{"compound": "Y2Ga2Se", "space_group": "R-3m", "method": "r²SCAN", "volume [Å³/atom]": 22.3}
{"compound": "KRhSe2", "space_group": "R3m", "method": "r²SCAN", "volume [Å³/atom]": 23.0}
{"compound": "Ra4Mg4Sb3PH4", "space_group": "P3m1", "method": "HSE", "volume [Å³/atom]": 26.0}
{"compound": "Cs4CrSe3S", "space_group": "Cm", "method": "PET-OMat-S (machine-learned potential)", "volume [Å³/atom]": 41.3}
{"compound": "hexagonal Mn3Ge", "space_group": "P63/mmc", "method": "HSE", "volume [Å³/atom]": 16.5}
{"compound": "Ca3SiN3", "space_group": "R-3", "method": "GGA-PBEsol", "volume [Å³/atom]": 15.2}
{"compound": "Sr3Bi2", "space_group": "R-3c", "method": "r²SCAN", "volume [Å³/atom]": 46.4}
{"compound": "Mn3Fe4", "space_group": "C2/m", "method": "GGA-PBEsol", "volume [Å³/atom]": 10.7}
{"compound": "Zr4AuGa", "space_group": "P4/mcc", "method": "PET-OMat-S (machine-learned potential)", "volume [Å³/atom]": 20.9}
{"compound": "BaBrI", "space_group": "P-62m", "method": "AM05", "volume [Å³/atom]": 36.8}
{"compound": "Zr2Ru3NiGe3", "space_group": "Amm2", "method": "MS1", "volume [Å³/atom]": 15.4}
{"compound": "TiRh3", "space_group": "Pm-3m", "method": "r²SCAN", "volume [Å³/atom]": 14.0, "experimental value": "volume = 13.96 Å³/atom (diffraction)"}
{"compound": "Ti3Ta3GeSi2", "space_group": "P-62m", "method": "HSE", "volume [Å³/atom]": 15.8}
{"compound": "Y2CSe", "space_group": "R-3m", "method": "GGA-PBEsol", "volume [Å³/atom]": 19.5}
{"compound": "CaMgAuAl", "space_group": "C2/m", "method": "r²SCAN", "volume [Å³/atom]": 22.0}
{"compound": "W3TeO12", "space_group": "R-3", "method": "r²SCAN", "remark": "doubtful: two programs disagree under PBEsol", "volume [Å³/atom]": 12.6}
{"compound": "MgNi5P2", "space_group": "Immm", "method": "HSE", "volume [Å³/atom]": 12.1}
{"compound": "IrPt3B8", "space_group": "Fmm2", "method": "GGA-PBEsol", "volume [Å³/atom]": 9.7}
{"compound": "BaSnO2", "space_group": "Pmmn", "method": "MACE-MPA-0 (machine-learned potential)", "volume [Å³/atom]": 25.5}
{"compound": "Fe4Co5Al3", "space_group": "Imm2", "method": "PET-OMat-S (machine-learned potential)", "volume [Å³/atom]": 11.5}
{"compound": "Sc4Pd4SnPb", "space_group": "P4/m", "method": "GGA-PBEsol", "volume [Å³/atom]": 18.8}
{"compound": "TaTe2", "space_group": "P-6m2", "method": "rVV10", "volume [Å³/atom]": 28.0, "experimental value": "TaTe2 (C2/m): volume = 26.32 Å³/atom (diffraction)"}
{"compound": "BaPt2Al2", "space_group": "P4/nmm", "method": "GGA-PBEsol", "volume [Å³/atom]": 20.6}
{"compound": "Ta3MnRu2", "space_group": "P4/mmm", "method": "r²SCAN", "volume [Å³/atom]": 15.2}
{"compound": "TiAlIr2Co4", "space_group": "Pmm2", "method": "GGA-PBEsol", "volume [Å³/atom]": 12.0}
{"compound": "Ag3BiTe4", "space_group": "Pmn21", "method": "GGA-PBEsol", "volume [Å³/atom]": 32.4}
{"compound": "MgPd7Sb2As2", "space_group": "C2/m", "method": "PET-MAD-S 1.6 (machine-learned potential)", "volume [Å³/atom]": 19.1}
{"compound": "CdHg5Te6", "space_group": "P31m", "method": "r²SCAN", "volume [Å³/atom]": 35.6}
{"compound": "Ga5NP4", "space_group": "Imm2", "method": "PET-OMAD-S (machine-learned potential)", "volume [Å³/atom]": 18.0}
{"compound": "YPtSn", "space_group": "P-62m", "method": "PET-OMat-S (machine-learned potential)", "volume [Å³/atom]": 22.0}
{"compound": "TaW", "space_group": "Fd-3m", "method": "r²SCAN", "volume [Å³/atom]": 16.8}
{"compound": "ScRhGe", "space_group": "Pnma", "method": "r²SCAN", "volume [Å³/atom]": 16.6}